Computed values

| crystal | symmetry | system | experiment | method | remark | result |
|---|---|---|---|---|---|---|
| Cu7O8 | Immm | - | - | DFT (r2SCAN) | - | mass density 5.21 g/cm³; cohesive energy (E_coh) 3.99 eV atom⁻¹; density of states at the Fermi level 0.181 per eV per atom |
| tetragonal CaIr3Sn4 | P4/mmm | NM calculation | - | DFT (r2SCAN) | - | cell volume per atom 21.6 Å³/atom |
| cubic RhSbSe | P213 | - | density = 8.56 g/cm³ (pyrite type, 298 K, ordered, X-ray density) | r2SCAN+rVV10 | - | mass density 8.46 g/cm³; energy relative to competing phases -133 meV/atom; cohesive energy (E_coh) 4.42 eV atom⁻¹ |
| rhombohedral GePbSTe | R3m | - | - | DFT-PBE | - | net spin moment 0.00 Bohr magnetons per atom |
| Cu2Hg(CN)4 | P1 | - | - | r2SCAN+rVV10 | - | cell volume per atom 16.6 Å³/atom |
| monoclinic K2Mn7S8 | C2 | - | - | DFT (r2SCAN) | - | net spin moment 0.29 Bohr magnetons per atom |
| KBF4 | P3121 | - | KBF4 (Pnma): volume = 11.61 Å³/atom (diffraction) | DFT (r2SCAN) | - | cell volume per atom 15.2 Å³/atom |
| tetragonal AlLiO2 | P41212 | - | volume = 10.52 Å³/atom (diffraction) | DFT (r2SCAN) | - | cell volume per atom 10.4 Å³/atom |
| hexagonal Cs2F6Si | P63mc | - | - | DFT (r2SCAN) | - | electronic contribution to the dielectric constant from r2SCAN 2.05 |
| tetragonal HfO2 | P42/nmc | - | HfO2 (phase not stated): formation enthalpy = -3.938 eV/atom | DFT-PBEsol | - | formation energy from the elements -3.52 eV atom⁻¹ |
| monoclinic Cl3CrRb | C2/c | - | - | PBE+U | - | cell volume per atom 29.3 Å³/atom |
| orthorhombic Hf2NaO6Tb | Imm2 | - | - | hybrid DFT (HSE06) | 4f levels left out | calculated minimum direct band gap 5.94 eV |
| Sc3SiN | Pm-3m | - | - | DFT-PBE | - | G-modulus 84 GPa; Young's modulus E 204 GPa |
| cubic InLa3Os | Pm-3m | - | - | DFT (r2SCAN) | - | calculated E_gap 0.00 eV |
| tetragonal H5K3Pt | P4/mbm | - | - | DFT (r2SCAN) | - | net spin moment 0.00 Bohr magnetons per atom |
| tetragonal Ni9Si4Th | I4/mcm | - | - | DFT (r2SCAN) | - | mass density 8.47 g/cm³; energy relative to competing phases -16 meV/atom; cohesive energy (E_coh) 5.35 eV atom⁻¹; density of states at the Fermi level 0.60 per eV per atom |